First-principles data

Hf2S in P63/mmc, #194, at p = 4 GPa by DFT (PBEsol) → computed Eg 0.0 eV
Rh3Ge in Pm-3m, #221 by PET-OMat-S (machine-learned potential) → lowest ω_opt(Γ) (< 0 if imaginary) 103.8 1/cm
o-HfO2 in Pca21, #29, uniaxial strain ε = -2% along [100] by DFT (PBEsol) → unit-cell edge length a 5.101 Å, b 5.032 Å, cell parameter along the c axis 5.042 Å, density ρ 10.80 g/cm^3, nearest-neighbor distance averaged over all atoms 2.055 Å, min. Hf–1NN distance 2.028 Å; vs measured: unstrained HfO2 (tetragonal, P42/nmc): density 10 g/cm³
BiSbO4 in Cmmm, #65 by DFT (PBE) (remark: doubtful) → lowest ω_opt(Γ) (< 0 if imaginary) 73.66 1/cm
ZrTiTaN3 in P-3m1, P-3m1 order with 33% unlike pairs by PET-MAD-S 1.6 (machine-learned potential) → G_VRH 119.5 GPa, VRH Young's modulus 307.1 GPa, ω_max(Γ) of the simulation cell 540.6 1/cm, energy per atom referenced to the P3m1 atomic arrangement 1.139 meV/atom
SrCaTi2O6 in I-42m, #121 by vdW-DF2 (remark: doubtful) → mh* (harmonic average over directions) 1.890 mₑ
TaW2 in Fmmm, #69, (001) in-plane biaxial strain of -0.75% by DFT (PBE) → lowest ω_opt(Γ) (< 0 if imaginary) 114.0 1/cm
GeBi2Se2Te2, two-dimensional (2D) nanosheet by rVV10 → average in-plane Young's modulus Y2D 68.67 N/m
InGaN2 in P3m1, #156 by PBE0 → computed smallest direct gap 2.027 eV; vs measured: In0.5Ga0.5N (alloy, wurtzite, P63mc): band gap 1.75 eV (film, 295 K, optical absorption)
PbO, sheet, +2% uniaxial strain along a shortest lattice vector by DFT (PBEsol) → unit-cell edge length a 4.811 Å, b 5.445 Å, nearest-neighbor distance averaged over all atoms 2.225 Å, thickness between the outermost atoms 2.699 Å, min. O–1NN distance 2.225 Å, longest O–X distance (X = first-shell neighbor) 2.496 Å
NbWReS6, two-dimensional (2D) nanosheet, biaxial in-plane strain ε = +2.4% by GLLB-SC → CBM effective mass 1.17 mₑ
TiYTa2O8 in C2 by SevenNet-l3i5 (machine-learned potential) → G_VRH 46.78 GPa, VRH Young's modulus 124.1 GPa, Voigt-Reuss-Hill Poisson ratio ν_VRH 0.326, speed of sound (longitudinal, polycrystalline) 4.992 km/s, polycrystalline transverse sound velocity 2.536 km/s, Debye characteristic temperature from elastic data 370.4 K